Calculated properties

| compound | symmetry | system | method | remark | result | experimental value |
|---|---|---|---|---|---|---|
| orthorhombic In2GaAlN4 | #44 | +1% isotropic strain within the (001) plane | HSE06 hybrid DFT | - | unit-cell edge length a 3.441 Å; lattice parameter b 9.332 Å; unit-cell parameter c 6.651 Å; theoretical density 5.947 g/cm³; average nearest-neighbor distance 1.970 Å; shortest Al–neighbor distance in the first coordination shell 1.931 Å | - |
| monoclinic BaLaBS4 | #12 | - | PET-MAD-S 1.6+D3(BJ) (machine-learned potential) | - | B_0 47 GPa | - |
| VPt3 | P63/mmc | - | MACE-MPA-0 (machine-learned potential) | - | modulus of rigidity (Hill average) 88.64 GPa; Young's modulus (Voigt–Reuss–Hill average) 236.5 GPa; C11 418.9 GPa; C12 192.8 GPa; C13 147.4 GPa; C33 343.5 GPa | - |
| TlGaF6 | R-3 | - | RPA@r²SCAN | - | formation enthalpy -2.3 eV atom⁻¹ | - |
| AuBe5-type UNi5 | - | +4.5% biaxial strain parallel to (111), zero out-of-plane strain | PET-OMat-S (machine-learned potential) | without LO-TO splitting | highest phonon wavenumber at q = 0 (without LO–TO splitting) 336 cm⁻¹ | - |
| L12 PdCu3 | #221 | -1% [001] uniaxial strain | PET-OMAD-S (machine-learned potential) | - | cell volume per atom 12 Å^3/atom | unstrained PdCu3 (Pm-3m): volume = 12.56 Å³/atom (diffraction) |
| tetragonal Sn2TiO4 | #135 | - | r2SCAN meta-GGA | - | calculated minimum direct band gap 1.287 eV | band gap = 1.5 eV (powder, surface photovoltage spectroscopy) |
| rhombohedral Na2Cd2PSb | #160 | - | r2SCAN meta-GGA | - | lowest zone-center optical phonon frequency (negative if imaginary) 57.55 cm⁻¹ | - |
| monoclinic Ca4Ir2Pt2AlGa | #5 | - | MACE-MPA-0 (machine-learned potential) | without LO-TO splitting | highest phonon wavenumber at q = 0 (without LO–TO splitting) 326 cm⁻¹ | - |
| Zr2N2Te | Immm | - | SCAN+rVV10 | doubtful: it includes the strain energy of another functional's geometry | total energy with respect to the P63/mmc structure 41.21 meV atom⁻¹ | - |
| orthorhombic PtAuPb2 | #51 | - | DFT (PBEsol) | doubtful: it relaxed to a cell whose proportions differ from the given one's by over 8% | density of states within about 0.2 eV of the Fermi energy 0.445 states/eV per atom; total energy with respect to the P-3m1 structure 33.81 meV atom⁻¹ | - |
| rhombohedral RbYbSe2 | #166 | lattice parameters set to RbEuSe2 values | HSE06 hybrid DFT | 4f levels left out | calculated minimum direct band gap 3.601 eV | - |
| TiSi4C4Sn | Cm | - | PET-MAD-S 1.6 (machine-learned potential) | without LO-TO splitting | highest phonon wavenumber at q = 0 (without LO–TO splitting) 884 cm⁻¹ | - |
| LaErLi2Si2 | P-3m1 | - | DFT (PBEsol) | - | theoretical density 5.025 g/cm³; average nearest-neighbor distance 2.741 Å; unit-cell edge length a 4.430 Å; unit-cell parameter c 7.314 Å; Li-site bond length averaged over the 3 nearest neighbours 2.568 Å | - |
| Cu2ZnCl4 | I-42m | - | MACE-MPA-0 (machine-learned potential) | - | C44 13.69 GPa; Poisson's ratio (Voigt–Reuss–Hill average) 0.247; v_L (polycrystal) 2.876 km/s; transverse acoustic velocity v_T in polycrystalline form 1.666 km/s; Θ_D (elastic) 192.8 K | - |
| tetragonal MgZrCu | #129 | - | HSE06 hybrid DFT | without LO-TO splitting | highest phonon wavenumber at q = 0 (without LO–TO splitting) 246 cm⁻¹ | - |
| trigonal HgB2C8N8 | #164 | - | PET-MAD-S 1.6+D3(BJ) (machine-learned potential) | without LO-TO splitting | highest phonon wavenumber at q = 0 (without LO–TO splitting) 2211 cm⁻¹ | - |
| tetragonal CoAu7Si2 | #139 | - | MS0 | doubtful: it includes the strain energy of another functional's geometry | formation enthalpy 0.1 eV atom⁻¹ | - |
| cinnabar (HgS) | - | pressure: 1 GPa | TPSS | - | effective mass of electrons 0.68 m0 | HgS (β, F-43m) at ambient pressure: electron mass = 0.028 m_e |
| monoclinic Ba3Ga4Ge2 | #12 | -0.75% isotropic strain within the (001) plane | BEEF-vdW | - | density of states within about 0.2 eV of the Fermi energy 0.440 states/eV per atom | - |
| triclinic C5H10N2O7P2 | #2 | pressure: 4 GPa | HSE06+D3 | - | maximum first-shell bond length around carbon 1.527 Å; ΔV/V -10.50 % | - |
| orthorhombic LiAgScAlSe4 | #40 | - | r2SCAN meta-GGA | - | formation enthalpy -1.1 eV atom⁻¹ | - |
| trigonal HfTi2C2 | #156 | - | PET-OMat-S (machine-learned potential) | - | formation enthalpy -0.7 eV atom⁻¹ | - |
| trigonal Ti2Si2WC5 | #156 | - | HSE06 hybrid DFT | - | calculated energy band gap 0.0 eV | - |
| TlPbSbBr6 | P312 | - | PET-OMAD-S (machine-learned potential) | - | formation enthalpy -0.9 eV atom⁻¹ | - |
| tetragonal CaMgGa2Al | #119 | - | MACE-MPA-0 (machine-learned potential) | - | formation enthalpy -0.4 eV atom⁻¹ | - |
| NbCo3 | R-3m | - | DFT (PBEsol) | - | formation enthalpy -0.2 eV atom⁻¹ | NbCo3 (phase not stated): formation enthalpy = -14.1 kcal/mol, or -0.153 eV/atom (298 K) |
| Na2NiO3 | C2/m | on the lattice of Na2PdO3 | DFT (PBEsol) | - | average nearest-neighbor distance 2.064 Å; Ni-site bond length averaged over the 6 nearest neighbours 1.963 Å | - |
| cubic Zr4N | #221 | - | r2SCAN meta-GGA | - | B_0 137 GPa | - |
| tetragonal TlLiHgTe2 | #119 | - | LC-ωPBE | - | cell volume per atom 29 Å^3/atom | - |
| Sr3Al2O6 | I4/mmm | - | SevenNet-0 (machine-learned potential) | - | formation enthalpy -2.9 eV atom⁻¹ | Sr3Al2O6 (Pa-3): formation enthalpy = -3544.7 kJ/mol (298 K) |
| tetragonal AuAlTi2O6 | #123 | - | HSE06 hybrid DFT | - | formation enthalpy -1.9 eV atom⁻¹ | - |